{"compound": "UCo3Be2", "space_group": "P6/mmm", "method": "r2SCAN", "crystallographic density D_x [g cm⁻³]": 10.19, "energy relative to competing phases [meV/atom]": 25, "cohesive energy [eV per atom]": 4.68, "N(E_F) [per eV per atom]": 0.57}
{"compound": "chalcopyrite TlCuS2", "space_group": "I-42d", "method": "HSE06", "calculated bandgap [eV]": 0.22}
{"compound": "Ti26IrN27", "space_group": "Fm-3m", "system": "no spin", "method": "r2SCAN", "V/N [Å^3/atom]": 9.5}
{"compound": "CoNi3As8", "space_group": "R-3", "method": "r2SCAN", "crystallographic density D_x [g cm⁻³]": 7.33, "energy relative to competing phases [meV/atom]": 51, "cohesive energy [eV per atom]": 3.70, "N(E_F) [per eV per atom]": 0.27}
{"compound": "TlSc3Zr2N4", "space_group": "P6_3/mmc", "method": "r2SCAN", "crystallographic density D_x [g cm⁻³]": 6.94, "cohesive energy [eV per atom]": 6.20, "N(E_F) [per eV per atom]": 0.341}
{"compound": "Rb2MgZn2Si2H12", "space_group": "R-3m", "method": "r2SCAN", "bulk modulus B [GPa]": 10}
{"compound": "Cu14Ni2Te15", "space_group": "Pm", "method": "r2SCAN", "V/N [Å^3/atom]": 24.3}
{"compound": "TcTeS", "space_group": "F-43m", "method": "r²SCAN+rVV10", "net magnetic moment μ [μB per atom]": 0.00}
{"compound": "Hf16Al31", "space_group": "Amm2", "system": "no spin", "method": "r2SCAN", "V/N [Å^3/atom]": 17.4}
{"compound": "Pr3CBr5", "space_group": "C2/m", "method": "HSE06", "remark": "4f levels left out", "calculated min. direct gap [eV]": 2.80, "calculated band gap including spin-orbit coupling [eV]": 2.80}
{"compound": "RbNi2GeO3(AsO4)", "space_group": "R-3", "method": "r²SCAN+U+rVV10", "calculated bandgap [eV]": 3.41}
{"compound": "PbHg6Al8Te20", "space_group": "C2", "method": "HSE06", "calculated min. direct gap [eV]": 1.46}
{"compound": "MoIrPt2", "space_group": "C2/m", "method": "r2SCAN", "crystallographic density D_x [g cm⁻³]": 18.87, "energy relative to competing phases [meV/atom]": 72, "cohesive energy [eV per atom]": 6.29, "N(E_F) [per eV per atom]": 0.70}
{"compound": "LiMnVO4", "space_group": "Cmcm", "method": "r²SCAN+U", "V/N [Å^3/atom]": 11.3, "observed": "volume = 11.45 Å³/atom (297 K, diffraction)"}
{"compound": "L21 Au2CuAl", "system": "(110) slab", "method": "r2SCAN", "r2SCAN-calculated hydrogen adsorption energy ΔE_H [eV]": 0.05, "energy of adsorption of CO (r²SCAN meta-GGA) [eV]": -0.81, "r2SCAN adsorption energy of H relative to that of CO [eV]": 0.87}
{"compound": "Zn3P2S8", "space_group": "P-4n2", "method": "the study of doping limits (r²SCAN, against HSE06's band edges)", "depth of the n-type pinning level below the bottom of the conduction band [eV]": 1.65, "p-type Fermi-level pinning energy above the valence-band maximum [eV]": 0.61}